{"formula": "Pb2ZnO2Cl2", "sg": "C2/m, no. 12", "xc": "r2SCAN+rVV10", "enthalpy of formation [eV/atom]": -1.51}
{"formula": "Fe2PtPd", "sg": "Pmmm, no. 47", "xc": "PET-OMat-S (machine-learned potential)", "polycrystalline shear modulus in the Voigt-Reuss-Hill approximation [GPa]": 124.2, "Young's modulus E in the Hill approximation [GPa]": 190.7, "Poisson's ratio (Hill)": -0.232, "vL (polycrystal) [km/s]": 3.994, "S-wave velocity of the polycrystalline material [km/s]": 3.079, "ΘD (elastic) [K]": 415.6}
{"formula": "rock salt YN", "sg": "Fm-3m, no. 225", "case": "(110) biaxial strain, ε = -0.8%", "xc": "LDA", "cell volume per atom [A^3/atom]": 13.9, "experiment": "unstrained YN (Fm-3m): volume 14.50 Å³/atom (diffraction)"}
{"formula": "Ba2YInAg2S2Se4", "sg": "C2/m, no. 12", "xc": "mBEEF", "theoretical Eg^dir [eV]": 1.069}
{"formula": "ScMnAu2", "sg": "P4/mmm, no. 123", "xc": "MACE-MPA-0 (machine-learned potential)", "remark": "not the ground state", "polycrystalline shear modulus in the Voigt-Reuss-Hill approximation [GPa]": 24.88, "Young's modulus E in the Hill approximation [GPa]": 68.58, "c11 [GPa]": 139.1, "c12 [GPa]": 45.72, "c13 [GPa]": 99.69, "c33 [GPa]": 121.3}
{"formula": "Ta3VRh2", "sg": "Fmm2, no. 42", "xc": "r2SCAN+rVV10", "enthalpy of formation [eV/atom]": -0.23}
{"formula": "FeNi3S4", "sg": "P-43m, no. 215", "xc": "LDA", "cell volume per atom [A^3/atom]": 15.2}
{"formula": "C14H12N2S4", "sg": "P-1, no. 2", "xc": "r2SCAN+D3(BJ)", "remark": "doubtful", "conduction-band effective mass [m₀]": 2.19}
{"formula": "Pd3Ga", "sg": "P63/mmc, no. 194", "xc": "PBEsol+DMFT", "highest long-lived on-site d-electron moment in the paramagnetic (PM) phase [μ_B]": 0.028, "maximum equal-time d-shell moment [μ_B]": 0.705, "quasiparticle mass renormalization": 1.048}
{"formula": "YAu4Ag2", "sg": "I4/mmm", "case": "+1% biaxial strain in the (001) plane", "xc": "r2SCAN", "unit-cell edge length a [angstrom]": 7.184, "c-axis length [angstrom]": 5.309, "crystallographic density Dx [g/cm³]": 13.24, "mean NN distance [angstrom]": 2.813, "shortest center-to-vertex distance in the Au coordination polyhedron [angstrom]": 2.825, "distance from Au to its farthest first-shell neighbor [angstrom]": 3.322}
{"formula": "Zn6SnSSe6", "sg": "R3m", "xc": "HISS", "conduction-band effective mass [m₀]": 0.19}
{"formula": "MoGe2", "sg": "P6222, no. 180", "xc": "HSE06", "cell volume per atom [A^3/atom]": 14.8, "experiment": "MoGe2 (Pnma): volume 15.65 Å³/atom (diffraction)"}
{"formula": "NaRuFeP2", "sg": "F222, no. 22", "case": "I-4m2 site ordering", "xc": "WC", "DOS near EF (about ±0.4 eV) [states/eV per atom]": 0.561}
{"formula": "urea phase I (CH4N2O)", "case": "at a pressure of 2 GPa", "xc": "GW (G0W0@HSE06)", "theoretical Eg^dir [eV]": 8.517, "experiment": "CH4N2O (P-421m) at ambient pressure: optical gap 6.18 eV (optical data)"}
{"formula": "CsGeO6I", "sg": "P312, no. 149", "xc": "PBEsol", "remark": "doubtful: two programs disagree under PBEsol", "enthalpy of formation [eV/atom]": -1.23}
{"formula": "SnBr2", "sg": "Pnma, no. 62", "xc": "GW (G0W0@r2SCAN)", "theoretical band gap Eg [eV]": 3.59, "experiment": "band gap 3.4 eV (powder, 300 K, diffuse reflectance)"}
{"formula": "Ta4Ge3P", "sg": "R-3m, no. 166", "xc": "r2SCAN", "crystallographic density Dx [g/cm³]": 11.59, "mean NN distance [angstrom]": 2.545, "unit-cell edge length a [angstrom]": 3.651, "c-axis length [angstrom]": 36.20, "average of the 6 shortest interatomic distances from the Ge site [angstrom]": 2.642}
{"formula": "MnPd5Bi", "sg": "P4/mmm, no. 123", "case": "uud spin arrangement", "xc": "LDA (VWN)", "maximum local spin moment [μ_B]": 3.879}
{"formula": "C2CdN2", "sg": "P42/mnm, no. 136", "xc": "rVV10", "hole effective mass (harmonic mean over directions) [m₀]": 1.115}
{"formula": "GeSSe", "sg": "P2", "xc": "LDA", "DOS near EF (about ±0.2 eV) [states/eV per atom]": 0.141, "mean Fermi velocity ⟨vF⟩ [10⁵ m/s]": 3.881, "polycrystalline shear modulus in the Voigt-Reuss-Hill approximation [GPa]": 16.28, "Young's modulus E in the Hill approximation [GPa]": 42.39, "Poisson's ratio (Hill)": 0.302}
{"formula": "Pb2HgSnTeSe3", "sg": "Pm", "xc": "optB88-vdW", "DOS near EF (about ±0.2 eV) [states/eV per atom]": 0.135}
{"formula": "C6H7NO3", "sg": "P21/m, no. 11", "case": "at a pressure of 3 GPa", "xc": "r2SCAN+D3(BJ)", "conduction-band effective mass [m₀]": 2.53}
{"formula": "Mn4P3", "sg": "C2/m", "case": "on the lattice of Mn4As3", "xc": "PBEsol+DMFT", "highest long-lived on-site d-electron moment in the paramagnetic (PM) phase [μ_B]": 2.651, "maximum equal-time d-shell moment [μ_B]": 3.038}
{"formula": "PbSn4Se5", "sg": "C2/m, no. 12", "case": "(001) biaxial strain, ε = +2.4%", "xc": "SevenNet-l3i5 (machine-learned potential)", "cell volume per atom [A^3/atom]": 29.0}
{"formula": "Sc5PSe4", "sg": "I4/m, no. 87", "xc": "r2SCAN", "unit-cell edge length a [angstrom]": 8.635, "c-axis length [angstrom]": 5.427, "crystallographic density Dx [g/cm³]": 4.692, "mean NN distance [angstrom]": 2.621, "shortest center-to-vertex distance in the Sc coordination polyhedron [angstrom]": 2.522, "distance from Sc to its farthest first-shell neighbor [angstrom]": 2.894}
{"formula": "SrNiZnSi", "sg": "R3m, no. 160", "xc": "SevenNet-l3i5 (machine-learned potential)", "bulk elastic modulus [GPa]": 64}
{"formula": "Mg2C", "sg": "Fm-3m", "case": "-2.25% biaxial strain in the (001) plane", "xc": "PBEsol", "theoretical Eg^dir [eV]": 1.745}
{"formula": "ZnCuMo2O8", "sg": "P-1", "case": "at 4 GPa", "xc": "HSE06", "theoretical band gap Eg [eV]": 2.77}
{"formula": "VNi2Zn3", "sg": "P4/mmm, no. 123", "case": "in the NbNi2Zn3 lattice", "xc": "HSE06", "theoretical band gap Eg [eV]": 0.00}
{"formula": "Y2Pt2In", "sg": "P4/mbm, no. 127", "xc": "r2SCAN+SOC", "enthalpy of formation [eV/atom]": -1.17}
{"formula": "Au4TeSe5", "sg": "I4/m, no. 87", "xc": "PBEsol", "DOS near EF (about ±0.2 eV) [states/eV per atom]": 0.415}
{"formula": "SnSi4", "sg": "I41/amd, no. 141", "case": "in the GeSi4 lattice", "xc": "PET-MAD-S 1.6 (machine-learned potential)", "bulk elastic modulus [GPa]": 116}